DFT results

compound; space group; system; experimental value; theory; calculated smallest valence-to-conduction band gap at the same k-point [eV]
Zn2SnGeO6; R3; -1.5% biaxial strain in the (0001) plane; -; HSE06@PBE; 2.998
gold monoiodide (AuI); P6_3mc; -; -; HSE06+D3(BJ); 0.715
CaCl2-type calcium dibromide; Pnnm; under biaxial strain of +2.4% in the (100) plane; -; GW (G0W0 from PBE); 6.654
AlGaO3; -; sheet; -; DFT-PBEsol; 2.280
CuPt-ordered AsGa2P; R3m; +0.8% axial strain in the [0001] direction; GaP0.5As0.5 (alloy, F-43m): smallest direct gap 2.04 eV (polycrystal, 1e+17 carriers per cm³, 300 K, electroreflectance); DFT-HSE06; 1.574
MgHfTiO5; Amm2; -3% biaxial strain in the (100) plane; -; DFT-PBE; 3.374
spinel magnesium thioaluminate; -; -; MgAl2S4 (Pnma): band gap 4.14 eV (single crystal, 300 K, optical energy gap); DFT-r2SCAN; 3.010
hafnium orthosilicate (HfSiO4); Cmmm; -; -; HSE06@PBE; 3.707